First-principles data

Yb2Eu2Bi2O (space group I4/mmm), +1.5% biaxial strain in the (001) plane; DFT (PBEsol) (remark: 4f moments left out); spin polarisation near the Fermi level: 98.03 %; maximum local spin moment: 6.619 μB; strain energy: 4.072 meV per atom; average of the two in-plane principal stresses (tension taken as positive): 1.780 GPa
Pd2Ir2Co (space group #139); DFT (r2SCAN); spin polarisation near the Fermi level: 7.26 %; maximum local spin moment: 2.055 μB
PrKS2 (space group #166); vdW-DF2; spin polarisation near the Fermi level: 100 %; maximum local spin moment: 1.908 μB
RuTlRbF6 (space group #216); DFT (r2SCAN); spin polarisation near the Fermi level: -100 %; maximum local spin moment: 1.548 μB
Co6W (space group #139); TM; spin polarisation near the Fermi level: -52.90 %; maximum local spin moment: 1.763 μB
MnAs2Se2 (space group #164); hybrid DFT (HSE06) (remark: doubtful); spin polarisation near the Fermi level: 33.16 %
Rh4NiCu5 (space group P3m1), -0.5% biaxial strain in the (0001) plane; DFT (PBEsol); spin polarisation near the Fermi level: -13.49 %; maximum local spin moment: 0.642 μB; strain energy: 0.786 meV per atom; average of the two in-plane principal stresses (tension taken as positive): -2.232 GPa
VSnTiS6 (space group Cm); r2SCAN+D3(BJ); spin polarisation near the Fermi level: 96.69 %; maximum local spin moment: 1.144 μB
Cu5Ag4Co (space group #156); DFT (PBEsol); spin polarisation near the Fermi level: -30.90 %; maximum local spin moment: 1.732 μB
Hf3FeIr2 (space group P4/mmm), +2.4% biaxial strain in the (001) plane; r2SCAN+rVV10; spin polarisation near the Fermi level: 22.07 %; maximum local spin moment: 1.578 μB
VBaSSe2 (space group #38), spins ferromagnetic; vdW-DF-cx; spin polarisation near the Fermi level: 72.48 %; maximum local spin moment: 0.920 μB
Mn3SrO4 (space group #123), on the lattice of SrCu3O4; DFT (r2SCAN) (remark: doubtful); spin polarisation near the Fermi level: -23.68 %
cubic perovskite VSrO3, +6.75% shear strain between [110] and [001]; DFT (PBEsol) (remark: doubtful: the k-mesh, or the interpolation on it, may be too coarse); spin polarisation near the Fermi level: 13.57 %; maximum local spin moment: 0.292 μB
PtPdTm2As2 (space group #115); DFT (r2SCAN); spin polarisation near the Fermi level: -82.85 %; maximum local spin moment: 1.778 μB
V2Sn3S6Se4 (space group P3m1); TM; spin polarisation near the Fermi level: 72.49 %; maximum local spin moment: 1.255 μB
MnCo3 (space group P4/mmm); DFT (PBEsol); spin polarisation near the Fermi level: -28.11 %; maximum local spin moment: 2.631 μB [measured: Co0.75Mn0.25 (alloy, Fm-3m): ordered moment = 0.6 μB (for Co, average moment)]